According to r2SCAN+D3(BJ), orthorhombic Ga<sub>3</sub>P<sub>2</sub>As in Imm2 (on the lattice of In3P2As) (remark: doubtful: so small a gap may close between the k-points) has a computed band gap of 0.09 eV.
According to PET-OMat-S (machine-learned potential), monoclinic FeCoB<sub>2</sub> in P2<sub>1</sub>/m (+3% uniaxial strain along [100], other dimensions held) has an E(ε) − E(0) of 9.659 meV per atom and a tension-positive uniaxial stress of 12.62 GPa.
According to DFT (PBEsol), cubic BaSrZrSnO<sub>6</sub> in F-43m (-1.5% uniaxial strain along [001]) has a theoretical density of 6.351 g/cc, an avg. NN distance r<sub>NN</sub> of 2.213 Å, a shortest Zr–neighbor distance in the first coordination shell of 2.040 Å, a distance from Zr to its farthest first-shell neighbor of 2.075 Å and an average Poisson strain of 0.338 %.
According to rev-vdW-DF2, GaB5N3Sb3 in P-6m2 has a theoretical density of 4.744 g/cc, an avg. NN distance r<sub>NN</sub> of 1.994 Å, a length of lattice vector a of 3.354 Å, a c of 19.08 Å and a ⟨d<sub>NN</sub>⟩ (Sb site, 3-fold coordination) of 2.049 Å.
At the MACE-MPA-0+D3(BJ) (machine-learned potential) level, SiS2-type BeCl<sub>2</sub> (+2% biaxial strain in the (100) plane) shows a V/N of 23.1 A^3/atom. Experimentally, unstrained BeCl2 (Ibam) has a volume of 22.58 Å³/atom (diffraction).
At the SevenNet-l3i5 (machine-learned potential) level, Pb3ZrTi2O9 in Pm shows a bulk modulus B<sub>0</sub> of 54 GPa.
At the PBEsol+U level, cubic BaTiO<sub>3</sub> (+2% uniaxial strain along [001]) (remark: doubtful) shows a directional harmonic mean hole mass ⟨1/m<sub>h</sub>*⟩⁻¹ of 1.074 mₑ.
According to DFT (PBEsol), HfZrO4 in Pc has a V/N of 11.1 A^3/atom.
According to r2SCAN meta-GGA, hexagonal RbAu<sub>5</sub> in P6/mmm has an electronic density of states near the Fermi level (within about 0.2 eV) of 0.213 states/eV per atom.
At the PBE+D3(BJ) level, monoclinic HgZnGaSb<sub>2</sub> in P2/m (at 2 GPa) shows a V/N of 24.3 A^3/atom.
According to HSE06@PBE, wurtzite ZnS has a computed band gap of 3.37 eV. In the lab, it shows a band gap of 3.91 eV (2H, 2 K, gap at Gamma).
At the HSE06@PBE level, Ag3AsS3 in R3c (-3.6% biaxial strain in the (0001) plane) shows a computed band gap of 1.71 eV. Experiment gives unstrained Ag3AsS3 (R3c) a band gap of 2.0 eV (approximate).
At the revPBE level, hexagonal Ni<sub>6</sub>MoSi<sub>6</sub> in P6/mmm (remark: doubtful: it includes the strain energy of another functional's geometry) shows a heat of formation of -0.43 eV/atom.
According to HSE06 hybrid DFT, tetragonal MgZn<sub>2</sub>O<sub>3</sub> in I-4m2 (+2.4% biaxial strain in the (001) plane) has a computed band gap of 3.10 eV. When MgZn2O3 (alloy, P63mc) is measured, the band gap is 3.99 eV (film, optical transmission).
According to HSE06@PBE, Na4SnS4 in P-421c (+1% uniaxial strain along [110]) has a computed band gap of 3.04 eV. In the lab, unstrained Na4SnS4 (tetragonal, second modification) shows a band gap of 3.25 eV.
According to DFT (PBE), tetragonal Ag<sub>6</sub>ZnMg in P4/mmm (remark: doubtful: the k-mesh, or the interpolation on it, may be too coarse) has an electronic density of states near the Fermi level (within about 0.2 eV) of 0.273 states/eV per atom.
According to DFT (PBEsol), cubic PbTiO<sub>3</sub> (remark: doubtful) has an electron band mass of 0.65 mₑ.
At the PBE+D3(BJ) level, hexagonal Ga<sub>2</sub>TeSe in P-6m2 shows a bulk modulus B<sub>0</sub> of 30 GPa.
At the PET-OMat-S (machine-learned potential) level, FeTaSe4 in P-6m2 (remark: doubtful: it includes the strain energy of another functional's geometry) shows a heat of formation of -0.48 eV/atom.
According to r2SCAN+rVV10, trigonal Zr<sub>2</sub>MoN<sub>3</sub> in P-3m1 (-2.4% uniaxial strain along [0001]) has an electronic density of states near the Fermi level (within about 0.2 eV) of 0.508 states/eV per atom.
According to DFT (PBEsol), ThAu2 in P6/mmm (at 6 GPa) has a lowest optical-branch frequency at the BZ center (negative for an imaginary mode) of 71.25 cm^-1.
At the r2SCAN+D3(BJ) level, tetragonal Na<sub>2</sub>La<sub>2</sub>Ti<sub>3</sub>O<sub>10</sub> in I4/mmm shows a directional harmonic mean hole mass ⟨1/m<sub>h</sub>*⟩⁻¹ of 1.639 mₑ.
At the DFT (PBE) level, orthorhombic Ta<sub>3</sub>NbC<sub>4</sub> in Pmm2 (+1% uniaxial strain along [001]) shows a V/N of 11.7 A^3/atom.
At the MACE-MPA-0 (machine-learned potential) level, monoclinic Ca<sub>2</sub>Bi<sub>2</sub>O<sub>5</sub> in P2<sub>1</sub>/c shows a Hill-averaged shear modulus G<sub>H</sub> of 18.23 GPa and a modulus of elasticity (Hill average) of 48.13 GPa.
According to DFT (PBEsol), BaSrHf₂O₆ in Imm2 has a lowest optical-branch frequency at the BZ center (negative for an imaginary mode) of 11.55 cm^-1, a one-third of the trace of the high-frequency dielectric tensor of 4.625 and a direction-averaged n(0) of 2.151.
At the LAK level, rhombohedral Y<sub>2</sub>InGaO<sub>6</sub> in R3 (at 16 GPa) shows an electron band mass of 0.39 mₑ.
According to HSE06 hybrid DFT, NaCl-type NaBr (+4.5% biaxial strain in the (001) plane) has a computed band gap of 5.21 eV. As measured, unstrained NaBr (Fm-3m) has a band gap of 7.1 eV.
At the DFT (PBEsol) level, Bi-IV in Cmce (-0.5% biaxial strain in the (100) plane) shows a V/N of 30.7 A^3/atom. As measured, unstrained Bi (R-3m) has a volume of 35.38 Å³/atom (diffraction).
According to SevenNet-l3i5 (machine-learned potential), monoclinic La<sub>2</sub>V<sub>2</sub>O<sub>9</sub> in C2/m (at 2.5 GPa) has a V/N of 13.4 A^3/atom.
According to optB88-vdW, monoclinic Ge<sub>3</sub>Hf<sub>3</sub>N<sub>8</sub> in Pm has an electron band mass of 0.28 mₑ.
According to LAK, rhombohedral AuBiTeSe in R3m has a computed band gap of 0.00 eV.
At the DFT-LDA level, a two-dimensional crystal of Cd<sub>3</sub>ZnF<sub>8</sub> (remark: doubtful) shows a directional harmonic mean hole mass ⟨1/m<sub>h</sub>*⟩⁻¹ of 5.209 mₑ.